PBEsol predicts that Au4Cr [#87] (non-spin-polarized) (remark: doubtful: it includes the strain energy of another functional's geometry) has an E − E(FM start) of 1257 meV per Cr atom.
PBEsol gives cubic perovskite O3RuSr a volume of 11.9 Å^3/atom. When O3RuSr (Pnma) is measured, the volume is 12.08 Å³/atom (diffraction).
PBEsol predicts that GeRb2Se3 [#12] has an a-axis length of 13.93 angstrom, a lattice constant b of 7.083 angstrom, a cell parameter along the c axis of 10.01 angstrom, a calculated density of 3.924 g/cm³, an average nearest-neighbour interatomic distance of 2.697 angstrom and a lattice angle β of the conventional cell of 124.6 °. When it is measured, a = 13.885, b = 7.133, c = 9.984 Å (X-ray diffraction, on the paper's own axes).
PBE gives C3Ta2V [#71] (ε_biax = +1.2% in the (001) plane) a volume of 10.8 Å^3/atom.